| Formula | Symmetry | System | Method | Remark | Result | observed |
|---|---|---|---|---|---|---|
| antifluorite beryllium carbide | - | - | optB88-vdW | - | formation energy -0.34 eV per atom | formation enthalpy = -28 kcal/mol (298 K) |
| spinel silicon nitride | - | r2SCAN-optimized structure | an optimally tuned hybrid | - | calculated band gap 5.41 eV | band gap = 5.05 eV |
| CdI2-type titanium dichloride | - | - | DFT-r2SCAN | - | spin moment of Ti 1.43 μB | - |
| tetragonal triuranium silicide | - | - | DFT (LDA) | - | formation energy -0.21 eV per atom | formation enthalpy = -105 kJ/mol, or -0.271 eV per atom (at 298 K, by calorimetry) |
| C15 LaPt2 | Fd-3m | - | DFT-r2SCAN | - | formation energy -1.15 eV per atom | - |
| aragonite-type strontium carbonate | - | - | PBE+D3, Reuss's bound, as under hydrostatic pressure | - | bulk modulus 58 GPa | bulk modulus = 64 GPa (Brillouin scattering) |
| strontium nitrate | Pa-3 | - | DFT-PBE | - | electronic permittivity 2.49 | electronic permittivity = 2.46 |
| Br5 Pb2 Rb1 | I4/mcm | - | AM05 | - | formation energy -1.11 eV per atom | - |
| manganese tetraboride | P2$_1$/c | - | r²SCAN+rVV10 | - | bulk modulus 283 GPa | bulk modulus = 254 GPa (monoclinic, Peierls-distorted, synchrotron powder X-ray diffraction in diamond anvil cell) |
| ZB indium phosphide | - | - | DFT (LDA) | - | highest phonon at Γ with LO-TO splitting 337 cm⁻¹; LO phonon at Γ 337 cm⁻¹ | zone-centre LO phonon = 43 meV (300 K) |
| NH4Cl | P-43m | - | HSE06+D3 | - | calculated band gap 6.61 eV | - |
| LiCrGe2O6 | P21/c | - | r²SCAN+D4 | - | formation energy -2.10 eV per atom | - |
| magnesite (magnesium carbonate) | - | - | r²SCAN+rVV10 | - | isotropic shear modulus 74.0 GPa; isotropic Young's modulus 185 GPa; isotropic Poisson's ratio 0.247; elastic constant C11 277 GPa; elastic constant C12 78.9 GPa; elastic constant C13 64.3 GPa | shear modulus = 68 GPa (magnesite), Young's modulus = 169.7 GPa (magnesite), Poisson's ratio = 0.25, C11 = 260.3 GPa (Brillouin spectroscopy), C12 = 75.6 GPa (ultrasonic), C13 = 58.8 GPa (magnesite) |
| Cu1 Rb1 S3 Zr1 | Cmcm | - | PBE0 | - | calculated least direct gap 2.23 eV | band gap = 1.44 eV (diffuse reflectance) |
| fergusonite lanthanum niobate | - | - | DFT-r2SCAN | of the electrons alone, at long wavelengths | refractive index 2.10; birefringence 0.0920 | refractive index = 2.087 (at 589 nm, least principal value) |
| Tl3AsSe3 | R3m | - | revPBE+D3 | - | formation energy -0.29 eV per atom | - |